{"compound": "Rb2NaCaF6", "space_group": "Fm-3m, No. 225", "system": "P = 3 GPa", "method": "SCAN+rVV10", "average volume per atom [Å³/atom]": 15.9}
{"compound": "Ba2MgReO6 (barium magnesium rhenium oxide)", "space_group": "Fm-3m, No. 225", "method": "PET-OMat-S (machine-learned potential)", "average volume per atom [Å³/atom]": 13.7, "measured": "volume = 13.21 Å³/atom (diffraction)"}
{"compound": "AgAuZnGeTe4", "space_group": "I-4, No. 82", "method": "r²SCAN", "average volume per atom [Å³/atom]": 30.2}
{"compound": "CsCl-type LiPd", "method": "DFT-LDA", "average volume per atom [Å³/atom]": 12.1, "measured": "volume = 13.31 Å³/atom (diffraction)"}
{"compound": "PbTiS2Se2", "space_group": "P3m1, No. 156", "method": "DFT-LDA", "average volume per atom [Å³/atom]": 21.6}
{"compound": "PbSn4O9", "space_group": "C2", "method": "r2SCAN+rVV10", "average volume per atom [Å³/atom]": 15.4}
{"compound": "Ag3SO4F", "space_group": "P-43m", "system": "-3% uniaxial strain along [110]", "method": "r²SCAN", "average volume per atom [Å³/atom]": 13.8}
{"compound": "In4P2AsSb", "space_group": "I-42m, No. 121", "method": "PET-OMAD-S (machine-learned potential)", "average volume per atom [Å³/atom]": 28.2}
{"compound": "Ni2CuAl", "space_group": "Pmmm", "method": "r²SCAN", "average volume per atom [Å³/atom]": 11.3}
{"compound": "GaAl2B2As5", "space_group": "R3m", "method": "GGA-PBEsol", "average volume per atom [Å³/atom]": 19.0}
{"compound": "CdHgSTe", "space_group": "R3m, No. 160", "method": "r²SCAN", "average volume per atom [Å³/atom]": 30.3}
{"compound": "Ba2Ag3Ga", "space_group": "Pmm2, No. 25", "method": "r²SCAN", "average volume per atom [Å³/atom]": 29.3}
{"compound": "VMn2Al", "space_group": "Fm-3m", "method": "AM05", "remark": "doubtful", "average volume per atom [Å³/atom]": 11.8}
{"compound": "NiAu2Ag", "space_group": "Cm, No. 8", "method": "GGA-PBEsol", "average volume per atom [Å³/atom]": 15.3}
{"compound": "TaPt5", "space_group": "P2/m, No. 10", "method": "MACE-MPA-0 (machine-learned potential)", "average volume per atom [Å³/atom]": 15.8}
{"compound": "SrAl2S2Se2", "space_group": "Cccm, No. 66", "method": "DFT-LDA", "average volume per atom [Å³/atom]": 23.7}
{"compound": "Y3Rh2Ag", "space_group": "P4/mmm, No. 123", "system": "(001) in-plane biaxial strain of -0.75%", "method": "PET-OMAD-S (machine-learned potential)", "average volume per atom [Å³/atom]": 20.4}
{"compound": "WTa2V3C3", "space_group": "P3m1, No. 156", "method": "DFT-LDA", "average volume per atom [Å³/atom]": 11.7}
{"compound": "InBrCl2", "space_group": "P1, No. 1", "method": "rVV10", "average volume per atom [Å³/atom]": 28.5}
{"compound": "GaAlWO6", "space_group": "P-31c, No. 163", "method": "MACE-MPA-0 (machine-learned potential)", "average volume per atom [Å³/atom]": 10.4}
{"compound": "LaTaN2O", "space_group": "Pmc2_1, No. 26", "method": "PET-OMat-S (machine-learned potential)", "average volume per atom [Å³/atom]": 13.6}
{"compound": "CaSnTe2", "space_group": "C2/m, No. 12", "method": "SCAN", "average volume per atom [Å³/atom]": 32.3}
{"compound": "InGaAl2O6", "space_group": "R-3, No. 148", "method": "r2SCAN+D3(BJ)", "average volume per atom [Å³/atom]": 10.4}
{"compound": "Pb2SnS3", "space_group": "Immm, No. 71", "method": "BEEF-vdW", "average volume per atom [Å³/atom]": 27.1}